With DFT-PBE, we obtain for AlB3N4 (P3m1) (-1% biaxial strain in the (11-20) plane) an energy difference ΔE with respect to the unstrained lattice of 3.942 meV atom⁻¹ and a ⟨σ∥⟩ (tension positive) of -8.002 GPa.

Experimentally, WSe2 (P63/mmc) at ambient pressure has a volume of 20.15 Å³/atom (diffraction). Calculations on 2H-WSe2 (P = 6 GPa) with GFN1-xTB (tight binding) yield a cell volume per atom of 17.3 Å³ per atom.

With DFT-PBEsol, we obtain for rhombohedral LuAl3O6 (R3, no. 146) a calculated direct band gap of 4.863 eV.

Calculations on GdFeO3-type YVO3 (starting from the orthorhombic Pnma phase) with DFT-PBEsol yield a magnetization M of 0.40 μB/atom.